Zn2C in P63/mmc was studied in LDA, where its mean atomic volume equals 13.3 Å3/atom.

MnPt5 in Cmmm (-1% biaxial strain in the (010) plane) was studied in r2SCAN+rVV10, where its magnetization M equals 0.88 μB per atom.

In2S2Te in I41md was studied in r2SCAN, where its E_form equals -0.65 eV/atom.

TiNbSi2 in C2/m was studied in PET-MAD-S 1.6 (machine-learned potential), where its K_0 equals 137 GPa.

Measurements on unstrained Mn3Si (Fm-3m) find a volume of 11.71 Å³/atom (diffraction). Heusler-type Mn3Si (-1.2% uniaxial strain along [001]) was studied in AM05, where its mean atomic volume equals 10.6 Å3/atom.

Within LDA, CaGa2Se4 in I422 is found to have an E_form of -0.97 eV/atom.

Within LDA, Li3RhO4 in Cmmm (remark: not the ground state) is found to have an average DOS within approximately ±0.2 eV of the Fermi level of 0.405 states/eV per atom, a spin polarisation of the electronic states near the Fermi level of 9.81 % and a largest atomic spin magnetic moment of 0.761 Bohr magnetons.

Within PET-OMat-S (machine-learned potential), CrCo2Al in Fm-3m (+1% biaxial strain in the (001) plane) is found to have a mean atomic volume of 11.7 Å3/atom.

Within PET-OMAD-S+D3(BJ) (machine-learned potential), GaAl5As6 in P-4m2 is found to have a mean atomic volume of 22.2 Å3/atom.

Measurements on SrHfO3 (Pnma) find a formation enthalpy of -3.697 eV/atom (298 K, Kubaschewski's thermochemical tables). SrHfO3 in R-3 was studied in SevenNet-l3i5 (machine-learned potential), where its E_form equals -3.34 eV/atom.

Within PET-MAD-S 1.6 (machine-learned potential), Sc2InAl2N5 in R-3m is found to have a lowest zone-centre optic mode frequency (negative when imaginary) of 105.7 cm^-1 and a 300 K lattice thermal conductivity (LTC) transverse to the c axis of 11.35 W/(m K).

LiNi2Si in Fm-3m was studied in PBEsol (remark: without LO-TO splitting), where its highest-frequency Γ mode without LO–TO splitting equals 519 cm^-1.